## Ti4As3 in I-43d, neutral As vacancy, 28-atom cell, As-rich
r²SCAN results
defect formation energy: 2.94 eV

## Pt2 Sc1 Zn1 in P4/mmm, no. 123
PET-OMAD-S (machine-learned potential) results
lowest optical phonon at the zone centre (negative if imaginary): 95.58 cm⁻¹

## (1 0 0)-oriented Ag1 W7 surface in Cmmm, no. 65, 7.9 Å thick
r²SCAN results
work function: 4.22 eV

## YTa2N4 in Cmcm, neutral Y vacancy, 42-atom cell, from the pure elements
MACE-MPA-0 (machine-learned potential) results
defect formation energy: 3.82 eV

## Ag1 Al1 S1 Se1 in Cc, no. 9
PBEsol results
mean electronic relative permittivity: 6.719
long-wavelength refractive index (mean over directions): 2.592

## Al3 Pt2, (11-20) film, ~8 Å thick, outermost Al replaced by Ge
HLE17 results
calculated band gap: 0.00 eV

## Al1 Cu1 Mg3 Pt1 Y3 in P3, no. 143, neutral Pt on the Mg site, periodic cell with 27 atoms
HISS results
density of states within about 0.4 eV of the Fermi level: 0.550 states/eV per atom

## Cr1 Fe2 V1 in F4̄3m, no. 216, Ru dopant on a Fe site (next to 4 Cr and 4 Fe), dopant: Ru, 12.5%
PBEsol results
lattice constant a: 5.676 Å
mean distance from the doped site to its 8 nearest neighbours: 2.492 Å
change in volume per atom: 2.374 %

## rutile magnesium fluoride, Se dopant on a F site, -1% biaxial strain in the (001) plane, 1/16 doping
r²SCAN results
calculated widest gap near the Fermi level: 3.374 eV
calculated gap between filled and empty levels: 1.044 eV
measured: undoped MgF2 (P42/mnm): band gap = 12.4 eV (reflectance)

## B2 Mn1 O6 Sr1 in R3̄, no. 148, neutral B vacancy defect, periodic cell with 40 atoms
GW (G0W0 from HSE06) results
remark: doubtful
calculated widest gap near the Fermi level: 2.865 eV
calculated gap between filled and empty levels: 2.865 eV

## Ag1 Cu2 Pt1 in R3̄m, no. 166
r²SCAN results
density of states within about 0.2 eV of the Fermi level: 0.329 states/eV per atom

## ordered Hf₀.₇₅Ti₀.₂₅O₂ in P4̄3m, no. 215, P dopant on an O site (3-fold site), 1 in every 16 substituted
PBEsol results
substitution energy: 8.48 eV

## Ge2HfTiO6 in R3m
PBEsol results
remark: doubtful
mean electron mass: 1.48 electron masses

## Pb3Sn2SeTe4 in I4/mmm, (110) surface, 9.5 Å film
PET-OMAD-S (machine-learned potential) results
surface energy: 0.25 J/m²

## Al8 Co4 Ir1 Rh3 in P4/mmm, no. 123
PBEsol results
energy of formation: -0.82 eV per atom

## As1 B3 P2 in P3m1, no. 156
DSH results
calculated widest gap near the Fermi level: 1.788 eV
calculated gap between filled and empty levels: 1.788 eV